Simulation summary

Task: estimate the DFT (LDA) result for Nb2Ta2C3Si (R3m, rhombohedral) (ε_[0001] = +1.5%, uniaxial).
Answer: volume 12.4 Å³/atom

Q: What does DFT (PBEsol) give for HgNO3 (R3m, rhombohedral)?
A: The lowest optical phonon at the zone centre (negative if imaginary) is 83.86 cm⁻¹.

Task: estimate the hybrid DFT (HSE06) result for GaInN2 (R-3m).
Answer: calculated smallest direct gap 1.864 eV
Experiment gives In0.5Ga0.5N (alloy, wurtzite, P63mc) a band gap of 1.75 eV (film, 295 K, optical absorption).

Task: estimate the SevenNet-l3i5 (machine-learned potential) result for CaCu5-type Co5Y (under biaxial strain of -0.5% in the (0001) plane).
Answer: energy relative to the unstrained cell 0.446 meV/atom and mean in-plane stress, positive in tension -1.042 GPa

Q: What does SevenNet-0 (machine-learned potential) give for Co3RuSi8 (R-3m, rhombohedral) (under biaxial strain of +2.4% in the (0001) plane)?
A: The volume is 13.6 Å³/atom.

Q: What does PET-OMAD-S (machine-learned potential) give for MgZrOs2C4 (P4mm) (remark: without LO-TO splitting)?
A: The highest zone-center phonon frequency is 1202 cm-1.

Task: estimate the PBEsol+D3 result for AlCl3 (C2/m) (+1% biaxial strain in the (001) plane).
Answer: volume 21.7 Å³/atom
When unstrained AlCl3 (C2/m) is measured, the volume is 22.09 Å³/atom (diffraction).

Q: What does CHGNet 0.3.0 (machine-learned potential) give for Ag2Ni3SbO8 (R-3m) (remark: without LO-TO splitting)?
A: The highest zone-center phonon frequency is 502 cm-1.

Q: What does MACE-MPA-0 (machine-learned potential) give for CoPt3Ge4 (Pm) (remark: without LO-TO splitting)?
A: The highest zone-center phonon frequency is 248 cm-1.

Task: estimate the DFT (LDA) result for tetragonal NbNaO3 (P4/mbm, tetragonal) (remark: doubtful: it includes the strain energy of another functional's geometry).
Answer: formation energy -2.84 eV/atom
When NbNaO3 (orthorhombic perovskite, Pbcm) is measured, the formation enthalpy is -1299 kJ/mol (powder, 298 K, oxide melt solution calorimetry with thermochemical cycle).

Q: What does PBEsol0 give for Cd5STe4 (R3m, rhombohedral)?
A: The calculated smallest direct gap is 1.709 eV.

Q: What does DFT (r2SCAN) give for CdTi (P4/nmm, tetragonal) (at the lattice parameters of TiAg)?
A: The density of states within about 0.2 eV of the Fermi level is 0.754 states/eV per atom.

Q: What does SevenNet-0 (machine-learned potential) give for InAuCl4 (C2/m, monoclinic) (remark: doubtful: it includes the strain energy of another functional's geometry)?
A: The formation energy is -0.75 eV/atom.

Task: estimate the DFT (LDA) result for ReZrS2Te2 (P-6m2, hexagonal).
Answer: density of states within about 0.2 eV of the Fermi level 0.853 states/eV per atom, spin polarisation near the Fermi level 5.96 % and largest spin moment on one atom 0.168 μB

Task: estimate the vdW-DF-cx result for C2GeSi (C2/m, monoclinic).
Answer: volume 12.2 Å³/atom

Q: What does PBE+U give for Ni3PbCs4F12 (R-3m, rhombohedral)?
A: The net magnetic moment is 0.30 μB/atom.

Task: estimate the MACE-MPA-0 (machine-learned potential) result for NbSiC2 (R3m, rhombohedral).
Answer: volume 12.7 Å³/atom

Task: estimate the PET-OMat-S (machine-learned potential) result for Zn3As2 (Ia-3, cubic) (+2% biaxial strain in (001), no Poisson relaxation).
Answer: energy relative to the unstrained cell 6.370 meV/atom and mean in-plane stress, positive in tension 2.254 GPa

Task: estimate the DFT (PBE) result for RbLiTa2O6 (Fm-3m) (at 2.5 GPa).
Answer: calculated smallest direct gap 2.312 eV

Q: What does DFT (PBEsol) give for RuW2NbO8 (Cmmm) (+4.5% uniaxial strain along [001])?
A: The energy relative to the unstrained cell is 16.58 meV/atom and the uniaxial stress, positive in tension is 10.26 GPa.

Task: estimate the DFT (r2SCAN) result for Cu2BaS2 (I4/mmm, tetragonal).
Answer: lattice constant a 3.888 Å, lattice constant c 12.64 Å, density 5.709 g/cm³ and mean distance to the nearest neighbour 2.566 Å
Experiment gives it a = 3.91 Å.

Task: estimate the WC result for GeSiO4 (P-421m, tetragonal) (remark: doubtful: it includes the strain energy of another functional's geometry).
Answer: formation energy -2.21 eV/atom

Q: What does MACE-MPA-0 (machine-learned potential) give for Li2RbSb (Fm-3m, cubic)?
A: The shear modulus (Hill average) is 8.44 GPa, the Young's modulus (Hill average) is 22.93 GPa, the elastic constant C11 is 55.24 GPa, the elastic constant C12 is 12.78 GPa, the elastic constant C44 is 4.03 GPa and the Poisson's ratio (Hill average) is 0.358.

Task: estimate the DFT (PBE) result for Cr2Te3 (R-3, rhombohedral).
Answer: density of states within about 0.2 eV of the Fermi level 0.290 states/eV per atom, spin polarisation near the Fermi level 82.14 % and largest spin moment on one atom 3.173 μB
When Cr2Te3 (P-31c) is measured, the ordered moment is 2.78 μB (for Cr, the largest of three Cr sites, by neutron scattering, on a single crystal).